Calculated properties

formula & symmetry & case & functional & remark & computed E_gap [eV] & measured \\
\hline
CsCl-type MnPd & - & biaxially strained by +2.4% in the (001) plane & DFT-HSE06 & not the ground state & 0.0 & unstrained MnPd (P4/mmm): band gap = 0 eV (metallic, no gap) \\
Rb₂TeO₃ & P321, #150 & biaxially strained by -1.5% in the (0001) plane & HISS & - & 5.3 & - \\
HfPdAgAl & F4̄3m, #216 & keeping the HfPdAgIn lattice & DFT (LDA) & - & 0.0 & - \\
TiTa₃C₂P₂ & P3m1, #156 & - & DFT-HSE06 & - & 0.0 & - \\
1T-NbSe2 & P-3m1 & +0.75% uniaxial strain along [1-100] & HSE06+D3(BJ) & - & 0.0 & unstrained NbSe2 (2H, P63/mmc): band gap = 0 eV (a metal, no gap) \\
ordered Al₀.₅Ga₀.₅N & P4/nmm, #129 & m/n superlattice, m = 4, n = 4 & GLLB-SC & - & 3.1 & - \\
Zr3Mo & Cmmm & - & DFT-HSE06 & - & 0.0 & - \\
NaLiCdTiO4 & I-4 & +1.5% biaxial strain in the (001) plane & LMBJ & - & 5.4 & - \\
ZnFeSb & P4/nmm, #129 & - & DFT-HSE06 & - & 0.0 & - \\
1T-PdSe₂ & P3̄m1, #164 & +2% uniaxial deformation along [0001], cell otherwise fixed & rev-vdW-DF2 & - & 0.0 & unstrained PdSe2 (layered pentagonal, Pbca): band gap = 0.5 eV (optical transmission and reflection) \\
Ga₆P₂As₃Sb & P4̄m2, #115 & - & AK13 & - & 1.3 & - \\
Lu2PbI2 & R-3m & - & HISS & - & 0.5 & - \\
Sn₃SeS₅ & R3, #146 & uniaxially strained by -1.5% along [112̄0] & HSE06+D3(BJ) & - & 1.9 & - \\
K2Sb2STe2Se & P1 & - & optB86b-vdW & - & 1.0 & - \\
ordered Ga₀.₇₅Al₀.₂₅P₀.₅Sb₀.₅ & Cmm2, #35 & keeping the Ga₃AlP₂As₂ lattice & DFT-HSE06 & - & 1.0 & - \\
Ga2O3 & R-3 & at 6 GPa & B1WC & - & 4.6 & Ga2O3 (phase not stated): band gap = 4.8 eV (native surface oxide on Ga) \\
ordered Hf₀.₅Ti₀.₅N & P3̄m1, #164 & - & LAK & - & 0.0 & - \\
LaSb₂O₄Cl & P4/mmm, #123 & keeping the LuSb₂O₄Cl lattice & DFT-HSE06 & - & 1.4 & - \\
YRhTe & F4̄3m, #216 & - & DFT-r2SCAN & - & 0.6 & - \\
Sb₃GaSeS₃Te₂ & Cm, #8 & - & HSE06+D3(BJ) & - & 1.0 & - \\
B19 TiPd & Pmma, #51 & biaxially strained by -1.2% in the (100) plane & DFT (LDA) & - & 0.0 & - \\
CoPt₂Ni & C2/m, #12 & - & PBEsol+DMFT & - & 0.0 & - \\
HgNi & Pm3̄m, #221 & biaxially strained by -0.75% in the (001) plane & DFT-HSE06 & - & 0.0 & - \\
BaIr2Co & R3m & - & WC & - & 0.0 & - \\
Nb3Mo3PtAl & Pmm2 & - & DFT-HSE06 & - & 0.0 & - \\
MgPb₃S₂Se₂ & R3m, #160 & - & HSEsol & - & 0.6 & - \\
ZnHfN₂ & P3m1, #156 & at 5 GPa & QSGW & - & 3.7 & - \\
ScAuO2 & P63/mmc & - & DFT-HSE06 & - & 3.0 & - \\
CsCaCl₃ & P4/mbm, #127 & - & DFT-HSE06 & - & 6.8 & - \\
NiAs-type NiTe & P63/mmc & - & DFT-HSE06 & - & 0.0 & - \\
ordered Cs₂Te₀.₅Se₀.₅ & P4/mmm, #123 & - & PBEsol+D3(BJ)-ATM & - & 1.9 & - \\
ScAlN2 & R3m & - & DFT-HSE06 & - & 4.2 & - \\